PET-OMat-S (machine-learned potential) predicts that Hf in Fm-3m has a G_Hill of 39.27 GPa, an isotropic Young's modulus in the Voigt–Reuss–Hill (VRH) scheme of 102.7 GPa, a C11 of 115.9 GPa, a C12 of 75.04 GPa and a C44 of 60.73 GPa. Experimentally, Hf (P63/mmc) has a shear modulus of 56 GPa (293 K). Experimentally, Hf (hcp, P63/mmc) has a Young's modulus of 138 GPa (294 K). LDA gives ZrS3 in P21/m (+2% biaxial strain in the (001) plane, other dimensions held) a calculated band gap of 1.13 eV. Experimentally, unstrained ZrS3 (P21/m) has a band gap of 1.91 eV. optB86b-vdW gives monoclinic tantalum pentoxide (Ta2O5) in C2/m, monoclinic (+2% biaxial strain in the (100) plane, other dimensions held) an electron effective mass m* of 0.73 m0. GGA-PBE predicts that VMoSe5 in I4mm has an average volume per atom of 36.6 Å^3/atom. AM05 predicts that tetragonal Mn2PtPd5 in P4/mmm, tetragonal (on the lattice of Mn2PtNi5) has a net spin moment of 0.95 μ_B/atom. r²SCAN predicts that hcp Co in P63/mmc (+3.6% biaxial strain in the (0001) plane, other dimensions held) (remark: doubtful) has an average electron speed at the Fermi level of 3.339 10⁵ m/s. PET-MAD-S 1.6 (machine-learned potential) gives monoclinic Al2B2N3P in Cm, monoclinic a ΔHf of -0.88 eV per atom. GGA-PBEsol predicts that orthorhombic AgCu2Sn in Pmm2, orthorhombic (-0.75% uniaxial strain along [001]) (remark: doubtful) has an average DOS within approximately ±0.2 eV of the Fermi level of 0.276 states/eV per atom. RPBE gives ZrHf2MoSi8 in C222 (on the lattice of ZrTi2MoSi8) an average DOS within approximately ±0.4 eV of the Fermi level of 0.281 states/eV per atom. WC gives Co2PdPtCu4 in P4mm (at 15 GPa) an average DOS within approximately ±0.2 eV of the Fermi level of 0.683 states/eV per atom, a spin polarisation near the Fermi level of -46.51 % and a largest single-site spin moment (m_max) of 1.664 Bohr magnetons. LDA gives tetragonal GeBi2S2Te2 in I-4m2, tetragonal (at 8 GPa) an average volume per atom of 25.5 Å^3/atom. revPBE predicts that monoclinic tellurium (Te) in C2/m, monoclinic has an average volume per atom of 33.8 Å^3/atom. Experiment gives Te (P3221) a volume of 33.77 Å³/atom (diffraction). GGA-PBE predicts that orthorhombic SrCu2O3 in Cmmm, orthorhombic (-3% biaxial strain in the (001) plane) has an average volume per atom of 13.1 Å^3/atom. GGA-PBE gives orthorhombic Zn2NBr in Pnma, orthorhombic (+2.4% biaxial strain in the (100) plane) a strain-induced change in total energy of 6.055 meV/atom and a mean in-plane stress σ∥ (positive = tensile) of 2.129 GPa. GGA-PBE gives CuBiF4 in R-3m an average volume per atom of 14.8 Å^3/atom. vdW-DF2 gives monoclinic LiLa2RuO6 in P21/c, monoclinic (-2.25% biaxial strain in the (010) plane, other dimensions held) (remark: doubtful: the gap is so narrow that the bands may be inverted) an electron effective mass m* of 1.41 m0. PET-OMAD-S (machine-learned potential) predicts that hexagonal ordered Zr0.5Ti0.5Ge in P-6m2, hexagonal (started as P3m1) has a ΔHf of -0.68 eV per atom. LDA predicts that rhombohedral SnGeSeTe in R3m, rhombohedral has a G_Hill of 30.86 GPa, an isotropic Young's modulus in the Voigt–Reuss–Hill (VRH) scheme of 75.64 GPa, a C11 of 102.5 GPa, a C12 of 23.59 GPa and a C13 of 29.72 GPa. PBE+D3(BJ) gives monoclinic NbW3Se6Te2 in Pm, monoclinic (-0.8% uniaxial strain along [010]) an a-axis length of 5.841 Å, a b lattice parameter of 3.345 Å, a c lattice constant of 12.99 Å, a theoretical density of 8.989 g/cc, a nearest-neighbor distance averaged over all atoms of 2.572 Å and a minimum distance from Te to its nearest neighbors of 2.719 Å. GGA-PBE gives trigonal TiWNa2S4 in P3m1, trigonal (at 1 GPa) an average volume per atom of 18.8 Å^3/atom. PET-OMat-S (machine-learned potential) predicts that Heusler ZrCu2Al in Fm-3m, cubic has an average volume per atom of 15.2 Å^3/atom. GGA-PBE predicts that cubic ordered Sn0.125Si0.875 in P-43m, cubic (-1% biaxial strain in the (001) plane) has a frequency of the lowest Γ-point optical mode (negative values denote imaginary frequencies) of 92.57 cm-1. GGA-PBE gives monoclinic ordered In0.8Ga0.2Sb in Cm, monoclinic (+2.4% biaxial strain in the (001) plane) (remark: doubtful) a strain-induced change in total energy of 7.826 meV/atom. LDA gives tetragonal CuSnO2 in P4mm, tetragonal (+1.5% uniaxial strain along [100]) an average DOS within approximately ±0.2 eV of the Fermi level of 0.393 states/eV per atom, an average electron speed at the Fermi level of 3.650 10⁵ m/s and a σ_uniaxial (tensile > 0) of 2.135 GPa. GGA-PBE gives monoclinic CdZn5S3Se3 in Cm, monoclinic (-1% biaxial strain in the (001) plane) an orientationally averaged effective hole mass (harmonic average) of 0.341 m0. GW (G0W0@PBE) gives cubic zirconia a calculated band gap of 4.80 eV. In experiments on it, the band gap is 5.8 eV (cubic fluorite, indirect). GLLB-SC predicts that Na3AlP2 in C2/c (-1.5% biaxial strain in the (001) plane) has an electron effective mass m* of 0.56 m0. GGA-PBEsol predicts that hexagonal silver iodate (AgIO3) in P63, hexagonal has a ΔHf of -0.32 eV per atom. In experiments on AgIO3 (Pca21), the formation enthalpy is -171.1 kJ/mol, or -0.3547 eV/atom (298 K). GGA-PBEsol gives trigonal SrCd2Sb2 in P-3m1, trigonal a theoretical density of 6.222 g/cc, a nearest-neighbor distance averaged over all atoms of 2.960 Å, an a-axis length of 4.706 Å, a c lattice constant of 7.737 Å and a mean Sb-site bond distance (CN = 7) of 3.080 Å. Measurements on SrCd2Sb2 (P-3m1) find a = 4.709, c = 7.822 Å (diffraction). GGA-PBE gives In2GaAl3N6 in Cm (remark: doubtful: it includes the strain energy of another functional's geometry) a ΔHf of -0.69 eV per atom. LAK predicts that rhombohedral Co2CuAl2 in R3m, rhombohedral has a net spin moment of 0.72 μ_B/atom. GGA-PBEsol predicts that Al5NP3As in Imm2 (remark: doubtful) has a total (electronic + ionic) dielectric constant of 12.3.